Simulation summary

HgS (P6<sub>3</sub>mc), +2% uniaxial strain along [11-20] / r²SCAN / volume 26.3 Å³/atom; vs expt.: unstrained HgS (F-43m): volume 25.05 Å³/atom (diffraction)
ordered In<sub>0.5</sub>Ga<sub>0.5</sub>Te (P-6m2) / PET-OMat-S+D3(BJ) (machine-learned potential) / formation energy -0.29 eV/atom
ordered Sn<sub>0.2</sub>Ge<sub>0.8</sub>Te (Cm) / GGA-PBEsol / lattice constant a 7.302 Å / lattice constant b 21.11 Å / lattice constant c 4.255 Å / density 6.424 g/cm³ / mean distance to the nearest neighbour 2.843 Å / β of the conventional cell 124.4 °
ZrMo<sub>2</sub>O<sub>8</sub> (P-3m1), +1.5% biaxial strain in the (0001) plane / PBE+D3(BJ) (remark: without LO-TO splitting) / highest zone-center phonon frequency 974 cm-1
hcp Mg / PBE+D3(BJ) / density of states within about 0.2 eV of the Fermi level 0.394 states/eV per atom / mean Fermi velocity 9.557 10⁵ m/s
ordered Cu<sub>2</sub>Sb<sub>0.5</sub>As<sub>0.5</sub> (P4mm) / PBE+D3(BJ) (remark: doubtful: it includes the strain energy of another functional's geometry) / formation energy 0.04 eV/atom
PbSrGe2O6 (P4/mmm) / GGA-PBE / formation energy -1.72 eV/atom
ordered Sn<sub>0.4</sub>Si<sub>0.6</sub>C (R3m) / GGA-PBEsol / mean electron effective mass 0.33 m_e
AgInSe<sub>2</sub> (R3m) / r²SCAN / density of states within about 0.2 eV of the Fermi level 0.159 states/eV per atom / energy relative to the I-42d structure 83.08 meV/atom
Sc3AlO6 (Pm) / GGA-PBEsol (remark: doubtful) / hole mass (harmonic mean over directions) 1.141 m_e
FeB-type TiSi (Pnma), +1% uniaxial strain along [010] / GGA-PBEsol / longest distance from Si to its first shell of neighbours 2.731 Å / mean transverse strain -0.285 %
cubic perovskite GdAlO<sub>3</sub> / GGA-PBEsol / net magnetic moment 1.40 μB/atom
Al<sub>2</sub>InGaO<sub>6</sub> (R3), at 6 GPa / GW (G0W0@PBE) / computed smallest direct gap 5.653 eV
wurtzite CdSe, +1.6% biaxial strain in the (0001) plane / bond-order (force field) / energy relative to the unstrained cell 3.821 meV/atom / mean in-plane stress, positive in tension 1.399 GPa
Cs2HgCl4 (P21) / HSE06@PBE / computed band gap 4.35 eV
InGa5Te5Se, sheet, +2.25% biaxial strain in its plane / GGA-PBEsol / computed smallest direct gap 1.367 eV
BaTe3 (P-421m) / PET-OMat-S (machine-learned potential) / volume 35.8 Å³/atom
L10 NiFe (P4/mmm), +5.4% shear strain between [110] and [001] / WC / net magnetic moment 1.57 μB/atom; vs expt.: unstrained Fe0.5Ni0.5 (alloy, Fm-3m): saturation moment per atom 1.56 μB (single crystal, 300 K, disordered, volume magnetization)
cubic CuRh<sub>2</sub>O<sub>4</sub> / GGA-PBEsol / volume 10.9 Å³/atom; vs expt.: CuRh2O4 (I41/amd): volume 10.76 Å³/atom (295 K, diffraction)
wurtzite InN (P6<sub>3</sub>mc) / DFT-LDA / bulk modulus 144 GPa; vs expt.: bulk modulus 125.5 GPa (wurtzite, fitted with unusually high pressure derivative 12.7, angle-dispersive X-ray diffraction)
Ta3VC4 (P21/m) / LAK / density of states within about 0.4 eV of the Fermi level 0.351 states/eV per atom
Au<sub>5</sub>Sb (R32), +0.8% biaxial strain in the (0001) plane / GGA-PBEsol / volume 18.2 Å³/atom
ordered InCl<sub>0.5</sub>Br<sub>0.5</sub> (P4/mmm) / DFT-LDA / formation energy -0.88 eV/atom
Na3Cu5O4 (Cm), -1.6% biaxial strain in the (001) plane / GGA-PBEsol (remark: doubtful) / strain normal to the (001) plane 2.038 %